Calculations on orthorhombic GaAl3N4 (Amm2) (ε = +2% along [100], all other strain components zero) with evGW0@PBEsol yield a calculated smallest direct gap of 4.692 eV. In experiments on Al0.75Ga0.25N (alloy, wurtzite, P63mc), the band gap is 5.25 eV (film, 300 K, deep-UV photoluminescence). With DFT-HSE06, we obtain for HgBr3 (C2) (remark: doubtful: it relaxed to a cell whose proportions differ from the given one's by over 8%) a calculated smallest direct gap of 3.257 eV. Calculations on monoclinic scandium(III) selenide (P21/m) with DD-r2SCANH yield a calculated smallest direct gap of 2.092 eV. As measured, Sc2Se3 (Fddd) has a band gap of 2.13 eV. Calculations on Mg2Si (Fm-3m) (+1% biaxial strain in the (111) plane) with r2SCAN0 yield a calculated smallest direct gap of 3.428 eV, an E(ε) − E(0) of 1.725 meV/atom and a mean biaxial stress (tension positive) of 1.409 GPa. As measured, unstrained Mg2Si (Fm-3m) has a smallest direct gap of 2.17 eV (roughly, at 77 K, by reflectivity). With r2SCAN+D3(BJ)-ATM, we obtain for CaSn3O4 (P-62c) a calculated smallest direct gap of 1.674 eV. Calculations on rhombohedral Ag3AuS2 (R32) with DFT-HSE06 yield a calculated smallest direct gap of 2.386 eV. With HSE03+SOC, we obtain for hexagonal calcium monophosphide (P-62m) a calculated smallest direct gap of 1.574 eV. Calculations on orthorhombic In3Al2N5 (Imm2) with DFT (LDA) yield a calculated smallest direct gap of 0.755 eV. Measurements on Al0.40In0.60N (alloy, P63mc) find an optical gap of 2.3 eV (film, 298 K, apparent gap, high residual carrier concentration, optical transmittance). With MS1, we obtain for tetragonal SrCaZnN2 (I4mm) a calculated smallest direct gap of 1.210 eV. Calculations on orthorhombic MgCd2Hg2Te5 (Imm2) with DFT-HSE06 yield a calculated smallest direct gap of 1.039 eV. With DFT-HSE06, we obtain for tetragonal LiYS2 (I41/amd) (+0.8% (001) biaxial strain) a calculated smallest direct gap of 2.944 eV. Calculations on monoclinic Al5P3As2 (Cm) (under 2 GPa pressure) with DFT-r2SCAN yield a calculated smallest direct gap of 2.179 eV.